Crystal & Symmetry & System & Method & Remark & Result & observed \\
\hline
WMoN2 & Pmm2 & -1% biaxial strain in the (010) plane & DFT-PBE & - & density of states N(E) averaged over approximately E$_F$ ± 0.2 eV 0.524 states/eV per atom; average Fermi velocity 5.431 10⁵ m/s; strain energy 4.510 meV atom⁻¹; mean in-plane normal stress in the tension-positive convention -6.932 GPa & - \\
cubic La2O3 & Ia-3 & +2.4% biaxial strain in the (111) plane & DFT (r2SCAN) & - & minimum optical phonon frequency ω$_{min}$ at the Γ point (imaginary modes negative) 76.33 1/cm; mean high-frequency relative permittivity 3.971; n$_∞$ (orientational average) 1.993; double refraction (n$_e$ − n$_o$) 0.017 & unstrained La2O3 (P-3m1): electronic permittivity 4 (refractive index squared); unstrained La2O3 (phase not stated): refractive index 1.88 (at 525 nm, approximate, for 500-550 nm) \\
LiSrMn$_2$F$_8$ & I422, no. 97 & - & DFT (r2SCAN) & - & net magnetization 0.00 μB/atom & - \\
SnWO5 & Amm2 & +2% biaxial strain in the (010) plane & DFT (r2SCAN) & - & mean atomic volume 14.3 Å^3/atom & - \\
GeSi3 & P21/m & - & DFT-PBE & - & computed energy gap 0.33 eV & - \\
lead selenide & - & two-dimensional structure, strained -1% along both in-plane axes & LAK & - & ionisation energy 4.35 eV & - \\
Ba$_3$Ag$_2$ & R$\bar{3}$, no. 148 & uniaxially strained by -2% along [11$\bar{2}$0] & DFT-PBEsol & - & average strain perpendicular to the loading direction 0.541 % & - \\
IrCo & Pm, no. 6 & -3% (010) biaxial strain, out-of-plane dimension fixed & PET-OMat-S (machine-learned potential) & - & strain energy 39.60 meV atom⁻¹; mean in-plane normal stress in the tension-positive convention -17.99 GPa & - \\
Sc$_2$In$_3$GaN$_6$ & P4mm, no. 99 & uniaxially strained by +1.2% along [001] & DFT-PBE & - & cell length a 3.238 Å; unit-cell parameter c 13.92 Å; density 6.690 g/cm3; average nearest-neighbor distance ⟨d$_{NN}$⟩ 2.221 Å; shortest center-to-vertex distance in the Sc coordination polyhedron 2.121 Å; maximum first-shell bond length around scandium 2.430 Å & - \\
GaAl$_2$As$_2$P & Cm, no. 8 & - & AM05 & - & hole conductivity effective mass (directional harmonic mean) 0.216 m0 & - \\
Pb2ZrSnO6 & P4/mmm & - & MACE-MPA-0 (machine-learned potential) & without LO-TO splitting & highest Γ-point phonon frequency 710 1/cm & - \\
BaGeBr$_4$ & P4/nmm, no. 129 & - & HSE06@PBE & - & computed energy gap 3.25 eV & - \\
layered perovskite strontium orthotitanate & - & +2% (110) biaxial strain, out-of-plane dimension fixed & DFT-PBE & without LO-TO splitting & highest Γ-point phonon frequency 505 1/cm & unstrained Sr2TiO4 (I4/mmm): highest zone-centre phonon 578 cm⁻¹ (powder, Raman) \\
AlGaF6 & R-3 & +1.5% biaxial strain in the (0001) plane & HSE06@PBE & - & computed energy gap 7.97 eV & - \\
ordered Sn$_{0.5}$Ge$_{0.5}$F$_4$ & - & two-dimensional structure, cell parameters taken from TiSnF$_8$ & HSEsol & - & computed smallest direct gap 6.139 eV & - \\
paraelectric antimony sulfoiodide & - & +2.4% [010] uniaxial strain, lateral dimensions fixed & r2SCAN+D3(BJ) & doubtful & hole conductivity effective mass (directional harmonic mean) 0.589 m0 & - \\